Simulation summary

According to GGA-PBEsol, a neutral H interstitial in Cu2Al3 [P-3m1] (30-atom cell, Al-rich) (remark: doubtful: it includes the strain energy of another functional's geometry) has an energy of formation of 0.65 eV. At the DFT-LDA level, the (010) surface of As2STe2 [Cm, no. 8] (3.9 Å film) (remark: doubtful: it includes the strain energy of another functional's geometry) shows a γ_surf of 0.21 J/m^2. At the HSE06 hybrid DFT level, the (010) surface of monoclinic HfO2 [P21/c] (5.2 Å film) shows a calculated band gap of 3.10 eV. In experiments on bulk HfO2 (monoclinic, P21/c), the band gap is 5.8 eV. According to DFT-LDA, a slab model of the (001) surface of gadolinium antimonide (GdSb) (about 9 Å thick) has an electron work function of 4.11 eV. According to r2SCAN meta-GGA, As at the P position in indium triphosphide (InP3) [R-3m, no. 166] (8.33% As) has a lattice constant a of 7.514 angstrom, a c of 10.13 angstrom, a doped-site bond distance d_avg, averaged over the 2 nearest neighbours of 2.321 angstrom and a ΔV_atom/V_atom of 1.210 %. At the PBEsol+U level, WCrCa2O8 [I-4m2, no. 119] shows an electron band mass of 2.08 m_0. At the r2SCAN meta-GGA level, Cu2NiPt [Cm, no. 8] (remark: doubtful: it includes the strain energy of another functional's geometry) shows a formation energy per atom of -0.05 eV atom⁻¹. At the r2SCAN meta-GGA level, the (11-20) surface of BaMgC2O6 [R-3m] (5.0 Å film) shows an ionization potential of 6.80 eV. At the HSE06 hybrid DFT level, InAl3As4 [P-43m] shows a calculated band gap of 1.99 eV. At the GGA-PBE level, the (100) surface of FeNi3 [I4/mmm, no. 139] (5.3 Å film) shows a net magnetic moment μ of 1.23 μ_B/atom. According to GLLB-SC, ZrSiC2 [P6_3mc, no. 186] has a calculated direct band gap of 1.854 eV. According to PET-OMat-S (machine-learned potential), a free-standing 2D crystal of AlB3N4 has an in-plane ⟨Y2D⟩ of 180.0 N/m. At the GGA-PBEsol level, HgMg5STeSe4 [Cm, no. 8] shows a volume of 27.1 Å³/atom. At the GGA-PBE level, Te at the Br position in a sheet of titanium tribromide (TiBr3) (4.17% Te) (remark: doubtful) shows an average DOS within approximately ±0.4 eV of the Fermi level of 0.610 states/eV per atom and a spin polarization near the Fermi level of 93.37 %. According to r²SCAN+D3(BJ), CdZn5S3Se3 [P3m1] (remark: doubtful: it includes the strain energy of another functional's geometry) has a formation energy per atom of -0.88 eV atom⁻¹. At the revPBE+D3(BJ) level, Zn at the Al position in ordered AlSb0.75As0.25 [P-43m, no. 215] (1 in 16) shows a calculated maximum gap around the Fermi energy of 0.821 eV and a calculated E_LUMO − E_HOMO of 0.000 eV. According to GFN1-xTB (tight binding), ordered AlAs0.25P0.75 [Pm, no. 6] has a longitudinal sound velocity vl (polycrystalline) of 5.526 km/s, a polycrystalline transverse sound velocity of 3.101 km/s and a Debye temperature ΘD from the average sound velocity of 362.2 K. According to GGA-PBEsol, GeHfSiO6 [P2, no. 3] (remark: doubtful) has a hole conductivity effective mass (directional harmonic mean) of 2.565 m_0. At the GGA-PBEsol level, the (110) surface of NiFeB2 [Amm2, no. 38] (4.1 Å film) shows a mean nearest-neighbour distance of 1.880 angstrom, a slab thickness between the outermost nuclei of 2.930 angstrom and a min. internuclear distance of 1.751 angstrom. According to MACE-MPA-0 (machine-learned potential), ordered Na2Si0.5Ge0.5O3 [Cm, no. 8] has a G_Hill of 30.72 GPa, a Young's modulus (Voigt–Reuss–Hill average) of 78.42 GPa, a highest zone-center phonon frequency of the computed cell of 950.8 cm⁻¹, an alloy formation enthalpy from the Cmc21 parent compounds Na2SiO3 and Na2GeO3 of 3.179 meV atom⁻¹, a Voigt-Reuss-Hill Poisson ratio ν_VRH of 0.277 and a longitudinal sound velocity vl (polycrystalline) of 5.886 km/s. At the r2SCAN meta-GGA level, the (010) surface of tantala (Ta2O5) [Pmmn, no. 59] (19.5 Å film) shows a mean nearest-neighbour distance of 1.920 angstrom, a slab thickness between the outermost nuclei of 17.53 angstrom and a min. internuclear distance of 1.881 angstrom. At the r²SCAN+D3(BJ)-ATM level, Ag2BaGeSe4 [I222, no. 23] shows a calculated band gap of 0.53 eV. Experimentally, Ag2BaGeSe4 (I222) has a band gap of 1.57 eV (298 K, diffuse reflectance). According to PET-OMat-S (machine-learned potential), the (010) surface of VTaO4 [Cmmm, no. 65] (10.1 Å film) has a γ_surf of 0.57 J/m^2. At the HSE06@PBE level, the (110) surface of beta-platinum diiodide [P2_1/c, no. 14] (10.3 Å film) shows a calculated band gap of 0.99 eV. According to r2SCAN meta-GGA, the (100) surface of Si3C2Ge [I-4m2] (9.8 Å film) has an average DOS within approximately ±0.2 eV of the Fermi level of 0.125 states/eV per atom. At the GGA-PBEsol level, PbZnS2 [R3m] shows an electron band mass of 0.28 m_0. At the r2SCAN meta-GGA level, a neutral Mg self-interstitial in double perovskite barium magnesium tungstate [Fm-3m, no. 225] (30-atom cell, from the pure elements) (remark: doubtful: it includes the strain energy of another functional's geometry) shows an energy of formation of 4.15 eV. According to MACE-MPA-0 (machine-learned potential), ScBiAl2O6 [R3] has a C44 of 77.73 GPa, a Voigt-Reuss-Hill Poisson ratio ν_VRH of 0.257, a longitudinal sound velocity vl (polycrystalline) of 6.511 km/s, a polycrystalline transverse sound velocity of 3.723 km/s and a Debye temperature ΘD from the average sound velocity of 557.1 K. At the HSE03 level, a free-standing 2D crystal of CoCrS2Br2 shows an ionization potential of 6.63 eV. According to r2SCAN meta-GGA, a free-standing 2D crystal of ordered GaTe0.25Se0.75 [Cm, no. 8] (2 layers) has a calculated band gap of 1.70 eV. According to GGA-PBE, Au substituting for Zn in NaYZnN2 [I4mm] (1 in 5) has a M_tot per cell of 1 μB and a highest spin magnetic moment among all atomic sites of 0.314 μB. According to PBE+D3(BJ), molybdenum sulfide selenide (MoSeS) [C2/m, no. 12] has a formation energy per atom of -0.85 eV atom⁻¹.